Simulation summary

r2SCAN predicts that L10 FeNi (P4/mmm) (-1% uniaxial strain along [110]) has a density of states within about 0.2 eV of the Fermi level of 0.593 states/eV per atom, a mean Fermi velocity of 5.259 10⁵ m/s, a spin polarisation near the Fermi level of -55.09 %, a largest spin moment on one atom of 2.942 μB, an energy relative to the unstrained cell of 0.180 meV/atom and a uniaxial stress, positive in tension of -0.753 GPa. In experiments on unstrained FeNi (alloy, Fm-3m), the ordered moment is 2.6 μB (for Fe, neutron diffuse scattering). PBEsol gives an ultrathin sheet of HfS$_{2}$SnTe$_{2}$ a density of states within about 0.2 eV of the Fermi level of 0.252 states/eV per atom. PBEsol predicts that hexagonal HfLu (P$\bar{6}$m2, #187) has a density of states within about 0.2 eV of the Fermi level of 1.274 states/eV per atom and a mean Fermi velocity of 2.773 10⁵ m/s. PBEsol predicts that cubic CV (Fm$\bar{3}$m, #225) (in the TaC lattice) has a density of states within about 0.2 eV of the Fermi level of 0.765 states/eV per atom, a mean Fermi velocity of 3.704 10⁵ m/s, a shear modulus (Hill average) of 108.8 GPa, a Young's modulus (Hill average) of 244.8 GPa, an elastic constant C11 of 204.1 GPa and an elastic constant C12 of 60.97 GPa. When unstrained CV (Fm-3m) is measured, the shear modulus is 157 GPa (298 K) and the Young's modulus is 434 GPa (297 K). LDA gives hexagonal Co$_{3}$Ge$_{2}$SiTi$_{3}$ (P$\bar{6}$, #174) (uniaxial [1$\bar{1}$00] strain of +1.2%) a density of states within about 0.2 eV of the Fermi level of 0.807 states/eV per atom. PW91 predicts that cubic LaO$_{6}$RuSnTi (F$\bar{4}$3m, #216) has a density of states within about 0.2 eV of the Fermi level of 0.347 states/eV per atom, a spin polarisation near the Fermi level of -62.76 % and a largest spin moment on one atom of 0.679 μB. SCAN gives hexagonal Ni$_{3}$Pt (P$\bar{6}$m2, #187) (in the Ni$_{3}$Fe lattice) a density of states within about 0.2 eV of the Fermi level of 1.542 states/eV per atom, a mean Fermi velocity of 2.376 10⁵ m/s, a spin polarisation near the Fermi level of -81.02 % and a largest spin moment on one atom of 0.842 μB. vdW-DF2 gives rhombohedral CoIr (R$\bar{3}$m, #166) (remark: not the ground state) a density of states within about 0.2 eV of the Fermi level of 1.399 states/eV per atom, a mean Fermi velocity of 3.981 10⁵ m/s, a spin polarisation near the Fermi level of -14.45 % and a largest spin moment on one atom of 1.497 μB. r2SCAN predicts that monoclinic ordered Zr$_{0.25}$Ti$_{0.75}$Si$_{0.5}$Ge$_{0.5}$ (Pm, #6) has a density of states within about 0.2 eV of the Fermi level of 0.399 states/eV per atom. r2SCAN predicts that β-FeB (Pnma) (+2% biaxial strain in the (001) plane, other dimensions held) has a density of states within about 0.2 eV of the Fermi level of 0.555 states/eV per atom, a spin polarisation near the Fermi level of -46.62 % and a largest spin moment on one atom of 2.193 μB. In experiments on unstrained FeB (Pnma), the ordered moment is 1.1 μB (for Fe, 4 K, magnetisation). PBE predicts that orthorhombic ordered KTa$_{0.5}$Nb$_{0.5}$Se$_{3}$ (Pmm2, #25) (remark: doubtful) has a density of states within about 0.2 eV of the Fermi level of 0.225 states/eV per atom. WC gives Co2Cu (I4/mcm) a density of states within about 0.2 eV of the Fermi level of 1.099 states/eV per atom, a spin polarisation near the Fermi level of -69.47 % and a largest spin moment on one atom of 1.671 μB.